Computed values

Formula	Space group	expt.	Theory	Result
CuMn$_2$GaO$_6$	C2/c, No. 15	-	r²SCAN+U	calculated least direct gap 1.51 eV
K$_2$AgNbS$_4$	Fddd, No. 70	-	hybrid DFT (HSE06)	calculated least direct gap 2.69 eV
Ni2TiSi2O8	C2/m	-	r²SCAN+U	calculated least direct gap 2.27 eV
Mg$_{38}$TeSe$_{31}$S$_6$	P-6, No. 174	-	hybrid DFT (HSE06)	calculated least direct gap 3.34 eV
ordered Cs$_{0.5}$Na$_{0.5}$Se	Pmc2$_1$, No. 26	-	hybrid DFT (HSE06)	calculated least direct gap 2.13 eV; calculated band gap with spin-orbit coupling 1.97 eV
KLaGeO$_4$	Pnma, No. 62	-	hybrid DFT (HSE06)	calculated least direct gap 5.36 eV
Al$_2$Te$_2$Se	Cmc2$_1$, No. 36	-	hybrid DFT (HSE06)	calculated least direct gap 1.63 eV; calculated band gap with spin-orbit coupling 1.55 eV
Hf3N4	R-3m	Hf3N4 (cubic Th3P4 type, I-43d): band gap 1.8 eV (nearly direct; spectroscopy combined with theory, soft X-ray spectroscopy)	r²SCAN+rVV10	calculated least direct gap 1.87 eV
SiO$_2$	R-3, No. 148	SiO2 (P42/mnm): optical gap 8.75 eV (single crystal, 290 K, optical absorption threshold)	hybrid DFT (HSE06)	calculated least direct gap 7.64 eV
Be$_3$Al$_4$O$_9$	P-1, No. 2	-	hybrid DFT (HSE06)	calculated least direct gap 7.84 eV
MoTeSe	R3m, No. 160	-	hybrid DFT (HSE06)	calculated least direct gap 1.73 eV
BaAl2HfO6	P-1	-	hybrid DFT (HSE06)	calculated least direct gap 6.52 eV
SbO(PO$_4$)	C2/c, No. 15	-	hybrid DFT (HSE06)	calculated least direct gap 4.84 eV
Cs$_2$Pd$_3$Se$_4$	Fmmm, No. 69	-	hybrid DFT (HSE06)	calculated least direct gap 2.14 eV; calculated band gap with spin-orbit coupling 1.83 eV
Ca(N$_3$)$_2$	Fddd, No. 70	-	hybrid DFT (HSE06)	calculated least direct gap 4.76 eV
Ag$_3$TaTe$_2$Se$_2$	Cmm2, No. 35	-	DFT (r2SCAN)	calculated least direct gap 1.99 eV